First-principles data

Compound, Space group, Method, Result, expt.
CuDyGe, "P63mc, no. 186", r2SCAN+D4, unit cell dimension a 4.207 Å; length of lattice vector c 7.234 Å, "a = 4.231, c = 7.179 Å (polycrystal, 300 K, powder XRD)"
Cu2CsI3, "Cmcm, no. 63", AM05, unit cell dimension a 10.183 Å; lattice constant b 13.675 Å; length of lattice vector c 6.192 Å, "a = 10.548, b = 13.172, c = 6.097 Å (diffraction, on the paper's own axes)"